Simulation summary

crystal, space group, system, functional, result, measured
beta-Mg2Si, -, [111] axis strained uniaxially by +2.4%, PBEsol, atomic volume 21.4 Å³/atom, unstrained Mg2Si (Fm-3m): volume 21.34 Å³/atom (diffraction)
S3Se3TiZr2, "R3, rhombohedral", [11-20] axis strained uniaxially by +1%, r²SCAN+D3(BJ), computed E_gap 0.52 eV, -